DFT results

Au4CdHf in No. 12 by HISS → volume 18.5 Å³ per atom
LiPt2V in No. 123 by LDA → volume 13.0 Å³ per atom
AuNiPd2Sn2 in No. 156 by HSE06 → volume 16.4 Å³ per atom
Ga6Ta5 in No. 65, P = 10 GPa by N12 → volume 15.1 Å³ per atom
CCrV in No. 162 by r2SCAN+rVV10 → volume 10.2 Å³ per atom
Cu2GeSSe2 in No. 36 by r2SCAN → volume 20.4 Å³ per atom
Br8C10N2 in No. 14 by r2SCAN+D3(BJ)-ATM → volume 21.0 Å³ per atom
C5H8F4N2O in No. 15 by rVV10 → volume 8.7 Å³ per atom; vs observed: volume 9.04 Å³/atom (93 K, diffraction)
Cu2Se4Si in No. 121 by r2SCAN → volume 22.1 Å³ per atom
Br5RbZn2 in No. 5 by SOGGA → volume 31.4 Å³ per atom
P3Cl14Br in I4/m, -2% uniaxial strain along [110] by HSE06 → volume 28.4 Å³ per atom
RuPt2Ni2Ga5 in P4mm, at 4 GPa by r2SCAN → volume 13.1 Å³ per atom
GaPtV in No. 63, -4.5% uniaxial deformation along [010] by PBEsol → volume 14.0 Å³ per atom
Pd2Ta3 in No. 139, biaxial ε_∥ = +1.5%, (100) plane by r2SCAN → volume 16.9 Å³ per atom
MgPbSe2 in No. 12 by PBEsol → volume 24.4 Å³ per atom
Al6IrY in No. 123 by r2SCAN-L → volume 18.5 Å³ per atom
BaGePt in No. 198 by r2SCAN → volume 26.1 Å³ per atom; vs observed: volume 25.59 Å³/atom (diffraction)
BaO3Sb in No. 12 by HSE06 → volume 15.1 Å³ per atom
CSi7 in No. 6, biaxial ε_∥ = +2%, (100) plane by MACE-MPA-0 (machine-learned potential) → volume 18.3 Å³ per atom
Sn4SSe3 in C2/m, -1.6% uniaxial strain along [001] by PBEsol → volume 25.4 Å³ per atom
CrGaIrRu in No. 160, +1% uniaxial deformation along [1-100] by PBEsol → volume 13.3 Å³ per atom
AlSc5 in No. 189 by r2SCAN → volume 23.0 Å³ per atom
Fe7Sn in No. 139 by r2SCAN → volume 12.8 Å³ per atom
ordered NiSi0.5Ge0.5 in No. 225, P = 12 GPa by MACE-MPA-0 (machine-learned potential) → volume 11.4 Å³ per atom